Calculated properties

formula; symmetry; system; functional; remark; result; measured
monoclinic Fe3Co6Ni2Pd4; Cm, no. 8; Cm order with 33% unlike pairs; DFT-r2SCAN; -; computed E_gap 0.00 eV; -
wurtzite-stannite Cu2CdGeS4; Pmn21, no. 31; +0.8% uniaxial strain along [001]; DFT-PBEsol; -; electron effective mass m* 0.10 mₑ; -
tetragonal Cu5In2Sn; I4/mmm, no. 139; on the lattice of Ag5In2Sn; DFT-r2SCAN; doubtful; electronic density of states near the Fermi level (within about 0.2 eV) 0.364 states/eV per atom; -
tetragonal TiAu2; I4/mmm, no. 139; -0.75% biaxial strain in the (110) plane; DFT-PBEsol; -; "a 3.418 Å; c lattice constant 8.436 Å; density 14.89 g/cm³; mean nearest-neighbour (NN) spacing 2.776 Å; shortest Ti–neighbor distance in the first coordination shell 2.776 Å; longest Ti–X distance (X = first-shell neighbor) 2.827 Å"; unstrained TiAu2 (I4/mmm): a = 3.43 Å
tetragonal CoCu3Al4; P4/mmm, no. 123; -; DFT-PBEsol; -; "electronic density of states near the Fermi level (within about 0.2 eV) 0.330 states/eV per atom; DOS spin polarization near EF -9.46 %; largest single-site spin moment (m_max) 0.316 μ_B"; -
scheelite LuVO4; -; +1.6% biaxial strain in the (001) plane, other dimensions held; DFT-HSE06; -; computed E_gap 4.27 eV; LuVO4 (I41/amd): optical gap = 3.76 eV (at an unstated temperature, by optical absorption, on a single crystal)
rhombohedral Ir3CuAl3; R3m, no. 160; -1.2% biaxial strain in the (10-10) plane; vdW-DF-C09; -; electronic density of states near the Fermi level (within about 0.2 eV) 0.617 states/eV per atom; -
trigonal NaGeBiTe3; P3m1, no. 156; -; DFT-HSE06; -; formation energy -0.40 eV atom⁻¹; -
triclinic Cu2HgSiS2TeSe; P1, no. 1; -3% biaxial strain in the (001) plane; DFT-HSE06; -; "a 5.546 Å; unit-cell edge length b 5.554 Å; c lattice constant 6.820 Å; density 5.965 g/cm³; mean nearest-neighbour (NN) spacing 2.300 Å; shortest Te–neighbor distance in the first coordination shell 2.494 Å"; -
orthorhombic CO2; Pnma, no. 62; at 1 GPa; HSE06+D3; -; "computed minimum direct band gap 8.549 eV; hole effective mass mh* harmonically averaged over directions 3.552 mₑ"; -
rhombohedral Ca2ZnSeO6; R-3, no. 148; -; DFT-PBEsol; -; computed minimum direct band gap 1.660 eV; -
tetragonal Y5Cu4Ga; P4/mmm, no. 123; -1.2% uniaxial strain along [001]; PET-MAD-S 1.6 (machine-learned potential); -; atomic volume 21.1 Å3/atom; -